Computed values

We ran MACE-MPA-0 (machine-learned potential) on LaMnRuP2 (I-4m2) (remark: doubtful: it relaxed to a cell whose proportions differ from the given one's by over 8%) and found that its VRH shear modulus G is 40.90 GPa, its aggregate Young's modulus Y (VRH) is 106.4 GPa, its elastic stiffness coefficient c11 is 188.1 GPa, its elastic stiffness coefficient c12 is 79.21 GPa, its elastic stiffness coefficient c13 is 70.83 GPa and its elastic stiffness coefficient c33 is 79.50 GPa.

We ran rVV10 on an atomically thin sheet of HfSSe (C2/m) (2 layers thick) and found that its CBM depth below vacuum is 5.26 eV.

We ran PBEsol+D3 on GeSeTe (I2_12_12_1) (remark: doubtful: it relaxed to a cell whose proportions differ from the given one's by over 8%) and found that its ΔEf is -0.07 eV per atom.

When the (11-20) surface plane of Hf2CSn (R3m) (4.9 Å slab) is calculated with DFT-r2SCAN, the vacuum work function is 3.47 eV.

We ran HSE12s on an atomically thin sheet of tungsten(VI) dichloride dioxide (Cc) (3 layers thick) and found that its theoretical energy band gap is 3.29 eV. In the lab, bulk WO2Cl2 (Cc) shows a band gap of 2.8 eV (UV-vis diffuse reflectance).

When TaCo6Al (P-6m2) is calculated with PBEsol+DMFT, the maximum long-time d-shell magnetic moment in the paramagnetic phase is 0.391 μB and the max. d-shell μ_inst is 1.476 μB.

When a neutral missing titanium atom (site 6 of 7) in Ti7MoCN3 (Cm) (supercell size: 36 atoms, reference: pure elements) is calculated with DFT-PBEsol, the E_form is 4.51 eV.

We ran DFT-PBEsol on a neutral scandium antisite on the antimony site (site 2 of 2) in scandium antimonide (P6_3/mmc) (32-atom supercell, Sb-rich conditions) and found that its E_form is 5.95 eV.

We ran DFT-PBEsol on C substituting for N in Ti3ZnN (Cmcm) (1 in 6) and found that its energy of substitution is 2.23 eV.

When the (11-20) surface plane of BaAgSi (P6_3/mmc) (10.9 Å slab) is calculated with DFT-HSE06, the vacuum work function is 3.12 eV.

We ran optPBE-vdW on ordered Y2AgIn0.5Ga0.5 (R-3m) and found that its near-Fermi-level density of states (DOS, window half-width ≈ 0.4 eV) is 0.787 states/eV per atom.

We ran r²SCAN+SOC on Bi substituting for Cu in CuO (P42/mmc) (1 in 16) and found that its energy of substitution is 0.91 eV.